DFT results

Task: estimate the r²SCAN result for K3S15Sc10 [C2/m].
Answer: average volume per atom 22.6 Å³ per atom

Q: What does HSE06 give for AgInZrF8 [P-1]?
A: The average volume per atom is 12.4 Å³ per atom.

Task: estimate the r²SCAN result for La2N4W [Aea2].
Answer: average volume per atom 14.6 Å³ per atom

Task: estimate the r2SCAN+U result for Ac4Co3MoO12 [P21/c].
Answer: average volume per atom 13.3 Å³ per atom

Q: What does r²SCAN give for Ge2Pd2Sr [I4/mmm]?
A: The average volume per atom is 19.9 Å³ per atom.

Task: estimate the PBE0 result for HgO32Sr23Zr4 [Amm2].
Answer: average volume per atom 17.4 Å³ per atom

Q: What does r2SCAN+rVV10 give for In2Se16Sn2Sr6Zn3 [I213]?
A: The average volume per atom is 27.8 Å³ per atom.

Task: estimate the r²SCAN result for Ir3O11Pb3 [Pn-3] (no spin).
Answer: average volume per atom 12.7 Å³ per atom

Q: What does r2SCAN+rVV10 give for BrClMn [Pmmn]?
A: The average volume per atom is 27.6 Å³ per atom.

Task: estimate the r²SCAN result for P4Sc3Zr [Cmmm].
Answer: average volume per atom 18.6 Å³ per atom

Task: estimate the r2SCAN+U result for Rb2CoTe3O12 [P-1].
Answer: average volume per atom 16.1 Å³ per atom

Task: estimate the HSE06+D3 result for Ti6SiS14 [R-3].
Answer: average volume per atom 19.7 Å³ per atom

Experiment gives HgTe (F-43m) a volume of 33.70 Å³/atom (diffraction).
Task: estimate the r2SCAN+rVV10 result for mercuric telluride (HgTe) [P42/mnm].
Answer: average volume per atom 36.7 Å³ per atom

Task: estimate the r2SCAN+rVV10 result for Ba2Mg2Bi3 [C2/m].
Answer: average volume per atom 35.8 Å³ per atom

Task: estimate the r²SCAN result for C8Hf4KSb2Ta5 [R-3m].
Answer: average volume per atom 14.2 Å³ per atom

Q: What does r²SCAN give for MnPSi2Ta4 [I4/mcm]?
A: The average volume per atom is 14.8 Å³ per atom.